Computed values

At the PBE level, rhombohedral CaAl2HfO6 [R32] shows a lowest zone-center optical phonon frequency (negative if imaginary) of -201.4 1/cm, an average electronic part of the relative permittivity of 4.331, a n∞ (orientational average) of 2.081 and a birefringence Δn (ne − no) of -0.011.

According to PW91, tetragonal Si2CGe [P-4m2] (remark: doubtful: it includes the strain energy of another functional's geometry) has an enthalpy of formation of 0.30 eV/atom.

According to PBEsol, tetragonal WCo3PtNi3 [P-4m2] has a net magnetization of 0.41 μB per atom.

At the PET-MAD-S 1.6 (machine-learned potential) level, orthorhombic HfZr2TiN4 [Pmm2] shows an enthalpy of formation of -1.91 eV/atom.

At the Tersoff (force field) level, Si3C [P-4m2] (+2.4% biaxial strain in the (001) plane) shows a ΔE vs. the undeformed cell of 11.84 meV atom⁻¹ and a mean in-plane stress σ∥ (positive = tensile) of 5.442 GPa.

According to PW91, rhombohedral BiRuFe2O6 [R3] has a net magnetization of 0.10 μB per atom.

At the PBE level, trigonal TaSi2C3 [P3m1] shows a crystal density of 6.418 g/cc, an average nearest-neighbor distance of 1.951 Å, a length of lattice vector a of 3.179 Å, a c-axis length of 16.15 Å and an average Ta-site bond length (4 nearest neighbors) of 2.072 Å.

According to PET-MAD-S 1.6 (machine-learned potential), hexagonal TaTiAl6 [P-6m2] has a lowest zone-center optical phonon frequency (negative if imaginary) of 65.35 1/cm.

At the PET-OMat-S (machine-learned potential) level, trigonal TiSiC2 [P3m1] (ordered P3m1 structure with 12% unlike-atom pairs) shows a V/N of 11.9 Å^3/atom.

According to PBEsol, InGa2N3 [Cm] (-2% uniaxial strain along [010]) has a ΔE vs. the undeformed cell of 3.721 meV atom⁻¹ and a tension-positive uniaxial stress of -4.676 GPa.

According to PBEsol, Pt3IrGe2Si2 [Pm] (+3% biaxial strain in the (010) plane) has a V/N of 15.6 Å^3/atom.

According to HSE06@PBE, alpha-quartz silicon dioxide (ε_biax = -2.4% in the (0001) plane) has a calculated Eg^dir of 8.065 eV. Measurements on unstrained SiO2 (P42/mnm) find an optical gap of 8.75 eV (single crystal, 290 K, optical absorption threshold).

According to RPBE, rhombohedral In2Al2O3S3 [R3] (P = 5 GPa) has a density of electronic states g(E) within roughly 0.2 eV on either side of the Fermi level of 0.151 states/eV per atom.

At the PET-OMAD-S (machine-learned potential) level, Pb3Si2C3 [Amm2] (remark: doubtful: it relaxed to a cell whose proportions differ from the given one's by over 8%) shows an enthalpy of formation of 1.07 eV/atom.

At the HSE06@PBE level, trigonal ordered Hf0.5Zr0.5S2 [P-3m1] (uniaxial strain ∥ [1-100]: -4.5%, transverse dimensions constant) shows a calculated Eg^dir of 2.252 eV.

At the PBE level, monoclinic Na3HF2 [C2/m] (under uniaxial strain of +0.8% in the [100] direction) shows a largest F–ligand distance in the first coordination shell of 2.377 Å and an average transverse strain of -0.173 %.

According to PBE, rhombohedral CaPbF4 [R-3m] (remark: without LO-TO splitting) has a highest optical phonon frequency at Γ of 307 1/cm.

At the GW (G₀W₀@PBE) level, trigonal Mg3SSe2 [P3m1] shows a calculated Eg^dir of 3.893 eV.

According to rVV10, Sc2Ge2Te5 [P-3m1] (-3% biaxial strain in the (0001) plane) has a perpendicular strain ε⊥ along the (0001) normal of 2.226 %.

At the revPBE level, a sheet of InGaSe2 (remark: doubtful) shows an ionization potential (IP) of 5.64 eV.

According to WC, rhombohedral GeSnSeTe [R3m] has a V/N of 27.3 Å^3/atom.

At the rev-vdW-DF2 level, monoclinic Al3Ta3N8 [Pm] (remark: doubtful) shows a direction-averaged hole mass mh (harmonic mean) of 1.416 m_0.

According to PBEsol, rhombohedral SrAl2ZrO6 [R32] has a calculated electronic band gap of 3.57 eV.

At the PBEsol level, cubic hafnium(IV) nitride [I-43d] shows a V/N of 15.3 Å^3/atom.

According to PET-OMAD-S (machine-learned potential), trigonal AgCuCl2 [P3m1] has a lowest zone-center optical phonon frequency (negative if imaginary) of 26.44 1/cm.

At the PBEsol level, an atomically thin sheet of HfZrS2Se2 (strained -0.75% along both in-plane axes) shows an ionization potential (IP) of 5.81 eV.

At the PBE level, tetragonal BaSrNb2O6 [P4/mmm] (remark: doubtful) shows a density of electronic states g(E) within roughly 0.2 eV on either side of the Fermi level of 0.263 states/eV per atom.

According to SevenNet-0 (machine-learned potential), orthorhombic ordered Ge0.25Si0.75 [Imm2] (biaxially strained by +1.5% in the (010) plane, cell otherwise fixed) (remark: without LO-TO splitting) has a highest optical phonon frequency at Γ of 386 1/cm. Experiment gives Ge0.25Si0.75 (diamond-type random alloy, Fd-3m) a highest zone-centre phonon of 502 cm⁻¹ (film, 300 K, Raman scattering).

According to HSEsol, tetragonal ordered ZnS0.8Se0.2 [I-4m2] (ε_biax = +1.2% in the (001) plane) has a calculated electronic band gap of 2.92 eV.

At the r2SCAN level, rhombohedral ordered Ta0.5Nb0.5Co2 [R-3m] (NM calculation) shows a calculated electronic band gap of 0.00 eV.

At the RPBE level, LiLaTiO4 [P4/nmm] shows a calculated electronic band gap of 2.34 eV.

According to PBEsol, hexagonal LiC [P-6m2] has a crystal density of 2.014 g/cc, an average nearest-neighbor distance of 2.157 Å, a length of lattice vector a of 2.306 Å, a c-axis length of 3.393 Å and a closest interatomic contact involving lithium of 2.157 Å. Measurements on LiC (orthorhombic, Immm) find a density of 1.3 g/cm³.